DFT results

AlGaS2Se (Cmc21), ε_biax = +1.6% in the (010) plane by GLLB-SC → electron band mass 0.45 m_e
BaZnS2O8 (P-3) by MACE-MPA-0 (machine-learned potential) → E_f -1.98 eV per atom
Mn3Cu (Pmmn), using the Ni3Cu cell parameters by r²SCAN (remark: doubtful) → electronic DOS in a window of about ±0.4 eV centered on the Fermi energy 0.738 states/eV per atom, spin polarization near EF -31.03 %, highest spin magnetic moment among all atomic sites 2.900 Bohr magnetons
AlB2N3 (P63mc) by MACE-MPA-0 (machine-learned potential) → cell volume per atom 7.5 Å³ per atom
Ti2Si5C7 (R3m), -1.5% biaxial strain in the (0001) plane by HSE06 → calculated Eg 1.58 eV
CdGa2Te4 (P-42m) by HSE06 (remark: doubtful: it includes the strain energy of another functional's geometry) → E_f -0.47 eV per atom
purple gold (AuAl2) by r²SCAN → a 6.005 Å, ρ_calc 7.697 g/cc, mean nearest-neighbour distance 2.600 Å, shortest center-to-vertex distance in the Au coordination polyhedron 2.600 Å, distance from Au to its farthest first-shell neighbor 2.600 Å [experiment: a = 6 Å (face-centred cubic), density = 7.5 g/cm³ (C1)]
Sn2Cd3Se4Te (Imm2) by MACE-MPA-0 (machine-learned potential) → E_f -0.41 eV per atom
NdHI2 (R3m), using the LaHI2 cell parameters by rVV10+SOC → magnetic moment per atom 0.74 μB/atom
ordered Cs2Zn0.5Cd0.5SbH (Pm), +0.5% uniaxial strain parallel to [001] by HSE06 → distance from Cd to its farthest first-shell neighbor 1.869 Å
cubic perovskite TlMnCl3 (Pm-3m) by HSE06 → calculated Eg 4.97 eV
IrCo4Ni (P3m1) by LDA → electronic DOS in a window of about ±0.2 eV centered on the Fermi energy 1.212 states/eV per atom, spin polarization near EF -18.23 %, highest spin magnetic moment among all atomic sites 1.598 Bohr magnetons
SnSe2 (R-3m), +3% uniaxial strain along [11-20], other dimensions held by HSE06+D3 → calculated Eg 1.06 eV [experiment: unstrained SnSe2 (1T layered hexagonal (trigonal), P-3m1): band gap = 1.0 eV (optical absorption)]
Sc2Ti6N (Fm-3m), -1.5% uniaxial strain parallel to [001] by optB86b-vdW → calculated Eg 0.00 eV
InGaCdO4 (R3m) by rVV10 (remark: doubtful: it includes the strain energy of another functional's geometry) → E_f -1.63 eV per atom
ordered Cd0.75Zn0.25S0.5Te0.5 (P3m1) by PBEsol → second-order elastic constant C44 13.32 GPa, ν_VRH 0.356, speed of sound (longitudinal, polycrystalline) 3.701 km s⁻¹, polycrystalline shear wave velocity 1.750 km s⁻¹, Debye temperature from elastic constants 194.0 K